First-principles data

## HfO2 [P4_2/nmc]
RPBE results
computed band gap: 4.66 eV
observed: HfO2 (phase not stated): band gap 6.0 eV (gate oxide)

## GaP(110) surface, 9.7 Å film
WC results
remark: doubtful: it includes the strain energy of another functional's geometry
γ_surf: 0.91 J/m^2
observed: surface energy 0.94 J/m² ((110) face, fracture energy, fracture experiments)

## beta-quartz SiO2
SevenNet-l3i5 (machine-learned potential) results
mean atomic volume: 14.0 A^3/atom
observed: volume 13.23 Å³/atom (diffraction)

## Al2O3(11-20) surface [R-3], 7.3 Å film
LDA results
remark: doubtful: it includes the strain energy of another functional's geometry
γ_surf: 2.23 J/m^2
observed: Al2O3 (phase not stated): mean surface energy 0.905 J/m² (polycrystal)

## Sc2AlRu3 [P-3m1]
PBE results
compression modulus: 159 GPa

## Na5InSe2S2 [P2_1]
HSE06@PBE results
computed band gap: 2.63 eV

## Hf2GeSiO8 [I-4], Zr substituting for Hf (site 1 of 2), 1 in 4
PBE results
remark: doubtful
volume change per atom: 0.165 %

## Sb4AsPS4 [Cm], point defect Se(S) (site 4 of 4), 1 in 12
PBEsol results
ΔE_sub: 0.08 eV

## GaAlPSb [R3m], Ge substituting for P, 1 in 7
PBEsol results
lattice constant a: 4.077 Å
unit-cell parameter c: 20.48 Å
mean distance between the dopant and its 4 nearest neighbours: 2.459 Å
volume change per atom: 0.350 %

## Al3GaN4 [Pm-3m]
CHGNet 0.3.0+D3(BJ) (machine-learned potential) results
mean atomic volume: 8.6 A^3/atom

## InAlS3 [P6_3/mmc], neutral point defect V(In), 30-atom cell
LDA results
remark: doubtful: the moment doesn't fit the electron count, so bands are partly filled on this k-mesh
total spin magnetic moment of the cell: 0.634 μB
largest single-site spin moment (m_max): 0.057 μB

## W2S3Te [P3m1], neutral point defect Te(W) (next to 6 S), 24-atom cell
rev-vdW-DF2 results
mean radial shift ⟨Δr⟩ of the defect's first neighbours (negative if inward): 0.139 Å
maximum change in position of a host atom: 0.148 Å

## CoNiAl2 [Pmma]
PBEsol results
lattice constant a: 4.046 Å
b-axis length: 2.806 Å
unit-cell parameter c: 8.109 Å

## SnGe3S8 [I-42m]
PBE+D3(BJ) results
electron effective mass m*: 0.21 mₑ

## Al2CO [R3m]
HSEsol results
computed band gap: 0.24 eV

## Ga7AlN8 [Cm], point defect C(N) (site 2 of 8), 12.5% C
PBE results
remark: doubtful
total spin magnetic moment of the cell: 0.137 μB
largest single-site spin moment (m_max): 0.036 μB